We ran HSE06 on WRhCoCu [F-43m] (remark: doubtful) and found that its maximum local spin moment is 1.639 μB.

When GdNbO4 [I4_1/a] (+2.4% biaxial strain in (001), no Poisson relaxation) is calculated with HSE06, the maximum local spin moment is 6.847 μB.

When CrPSe3 [C2/m] is calculated with HSE06, the maximum local spin moment is 3.183 μB.

When CsMn2F5 [Imma] is calculated with PBE+U, the maximum local spin moment is 4.670 μB.

When MgMnF6 [Fm-3m] (parallel spin alignment) is calculated with r2SCAN, the maximum local spin moment is 2.402 μB.

We ran HSE06 on CsCrSO6 [P312] (same cell size and shape as CsMoSO6) and found that its maximum local spin moment is 1.437 μB.

We ran SCAN on LiCrO2 [C2/m] and found that its maximum local spin moment is 2.752 μB. In the lab, LiCrO2 (R-3m) shows an ordered moment of 2.68 μB (for Cr, give or take 0.13).

We ran PBEsol+SOC on CuFeBr2I2 [P1] and found that its maximum local spin moment is 3.501 μB and its maximum magnitude of the site-projected orbital moment is 0.090 μB.

When Zr2FeIn3 [P6_3/mmc] (same cell size and shape as Zr2FeAl3) is calculated with LDA (remark: doubtful), the maximum local spin moment is 0.001 μB.

We ran r2SCAN on V2Pt6B [Fm-3m] and found that its maximum local spin moment is 2.259 μB, its Poisson's ratio (Hill) is 0.407, its polycrystalline P-wave velocity is 4.333 km s⁻¹, its transverse acoustic velocity v_T in polycrystalline form is 1.714 km s⁻¹ and its θ_D from elastic constants is 236.9 K.

When CrAg3Se4 [P-43m] is calculated with HSE06, the maximum local spin moment is 2.597 μB.

We ran MN12-SX on CuSiF6 [P-31c] and found that its maximum local spin moment is 0.909 μB.

When TiVO4 [P2_12_12_1] is calculated with r2SCAN, the maximum local spin moment is 0.825 μB.

We ran r2SCAN on MnCN2 [P-6m2] (same cell size and shape as FeCN2) and found that its maximum local spin moment is 4.274 μB.

When MnGeO2 [Cmc2_1] (+2% biaxial strain parallel to (010)) is calculated with LDA+U, the maximum local spin moment is 4.596 μB.

We ran HSE06 on paramontroseite VO2 [Pnma] (-2.4% biaxial strain parallel to (010)) and found that its maximum local spin moment is 0.806 μB.

When Ca2FeBiO6 [C2/m] is calculated with HSE12 (remark: not the ground state), the maximum local spin moment is 4.260 μB.

When Sc2MnMoO6 [R3] is calculated with optB88-vdW+U, the maximum local spin moment is 4.500 μB.

When CrAlF6 [Fm-3m] is calculated with HSE06, the maximum local spin moment is 2.572 μB.

We ran LAK on Ga2CrTeO8 [Cmmm] (-2.4% biaxial strain in the (001) plane) and found that its maximum local spin moment is 2.151 μB.

When CoSnF6 [I4/m] (FM spin arrangement) is calculated with r2SCAN, the maximum local spin moment is 2.689 μB.

When VZrS2Se2 [P-3m1] (at a pressure of 1 GPa) is calculated with HSE06, the maximum local spin moment is 1.368 μB.

We ran r2SCAN on InCr5S8 [C2/m] and found that its maximum local spin moment is 3.026 μB.

We ran r2SCAN on CrAl [Fd-3m] (-1.5% biaxial strain parallel to (110)) and found that its maximum local spin moment is 2.746 μB, its orbital magnetic moment of the most magnetic element is -0.011 μB, its energy relative to the unstrained structure is 5.472 meV atom⁻¹ and its average of the two in-plane principal stresses (tension taken as positive) is -4.382 GPa.